GGA-PBEsol predicts that layered perovskite K$_2$MgF$_4$ has an atomic volume of 14.7 Å³ per atom.
AM05 gives Sc3Pt2Au (P-3m1) a formation energy per atom of -1.07 eV per atom.
MS2 gives CdIn2S4 (Fd-3m) a calculated E$_g$^dir of 1.858 eV. As measured, it has a smallest direct gap of 2.5 eV (300 K, reflectivity).
PET-OMAD-S (machine-learned potential) predicts that L12 TaIr$_3$ (#221) has a bulk modulus B of 323 GPa.
GGA-PBEsol predicts that ZrHfNb2N4 (P-6m2) has a ρ$_{calc}$ of 9.674 g/cm3, a mean distance to the closest neighbouring atom of 2.212 angstrom, a cell parameter a of 3.034 angstrom, a c-axis length of 11.01 angstrom and a mean distance d$_{avg}$ of the 6 nearest atoms from the Hf site of 2.247 angstrom.
GGA-PBEsol predicts that CaC2-I (I4/mmm) (+1.5% uniaxial strain along [110]) (remark: without LO-TO splitting) has a highest-frequency Γ mode without LO–TO splitting of 1863 cm-1. When unstrained CaC2 (I4/mmm) is measured, the highest zone-centre phonon is 1858 cm⁻¹ (Raman).
PW91 gives YScAlN3 (P3m1) (-3% biaxial strain in the (0001) plane, other dimensions held) a strain energy per atom of 33.94 meV per atom and a half-trace of the in-plane stress tensor (compression negative) of -16.53 GPa.
GFN1-xTB (tight binding) gives GaAlP$_2$ (#156) (under biaxial strain of +1% in the (0001) plane) a strain energy per atom of 2.111 meV per atom and a half-trace of the in-plane stress tensor (compression negative) of 1.515 GPa.
PBE+D3(BJ) gives MgLi$_2$O$_2$ (#164) a second-order elastic constant C$_{13}$ of 54.15 GPa, a second-order elastic constant C$_{33}$ of 219.1 GPa, a second-order elastic constant C$_{44}$ of 102.8 GPa, a Poisson's ratio (Voigt–Reuss–Hill average) of 0.187, a speed of sound (longitudinal, polycrystalline) of 9.272 km s⁻¹ and a v$_t$ (polycrystal) of 5.753 km s⁻¹.
GGA-PBEsol predicts that famatinite-type InGa$_3$P$_4$ has a hole effective mass (harmonic mean over directions) of 0.200 m_e.
rSCAN predicts that padmaite (PdBiSe) has an electronic density of states near the Fermi level (within about 0.4 eV) of 0.395 states/eV per atom.
GGA-PBEsol gives GaAlN$_2$ (#166) (-0.8% axial strain in the [0001] direction) a bulk modulus B of 255 GPa.